tetragonal Mn2Cu9Sb (P4/mmm) | PBEsol+SOC | total magnetic moment per atom: 0.69 Bohr magnetons per atom
Ru2Co3Pd2 (C2/m), on the lattice of Fe2Co3Pd2 | r2SCAN | total magnetic moment per atom: 0.94 Bohr magnetons per atom
tetragonal Fe6CoNi3 (P4mm) | SOGGA | total magnetic moment per atom: 1.81 Bohr magnetons per atom
tetragonal Fe2PtNiN (P4/mmm) | PBEsol | total magnetic moment per atom: 1.21 Bohr magnetons per atom
tetragonal Fe3Co3Pd2 (P4mm), at 6 GPa | r2SCAN | total magnetic moment per atom: 1.85 Bohr magnetons per atom
orthorhombic Cu4MnNiGe2S8 (Amm2) | TM | total magnetic moment per atom: 0.37 Bohr magnetons per atom
tetragonal CuMn2InS4 (I-42m), on the lattice of CuMn2InSe4 | MS-PBEl | total magnetic moment per atom: 0.00 Bohr magnetons per atom
full-Heusler FeCo2Ge, -3% biaxial strain in the (110) plane | LDA | total magnetic moment per atom: 1.23 Bohr magnetons per atom [measured: unstrained FeCo2Ge (full-Heusler, Fm-3m): saturation moment per atom = 1.385 μB]
Sr4Hf3RuO12 (P4/mmm), on the lattice of Ba4Hf3RuO12 | r2SCAN | total magnetic moment per atom: 0.11 Bohr magnetons per atom
tetragonal Mn2GeSe4 (I-42m) | HSE06 | total magnetic moment per atom: 0.00 Bohr magnetons per atom
tetragonal CrTaF6 (P4/mmm), P4/mmm order with 67% unlike pairs | HSE06 | total magnetic moment per atom: 0.50 Bohr magnetons per atom
orthorhombic ZrMnPt2 (Pmmm), +0.5% biaxial strain in the (001) plane | r2SCAN (remark: not the ground state) | total magnetic moment per atom: 0.00 Bohr magnetons per atom